LaMnPO (P4/nmm): theory against experiment

Band gap
- lab: 1.0 eV (295 K, infrared transmission)
- calculated, r2SCAN: 0.97 eV
- calculated, HSE06: 1.85 eV
- calculated, r²SCANh: 1.77 eV
- calculated, r²SCAN+rVV10: 0.94 eV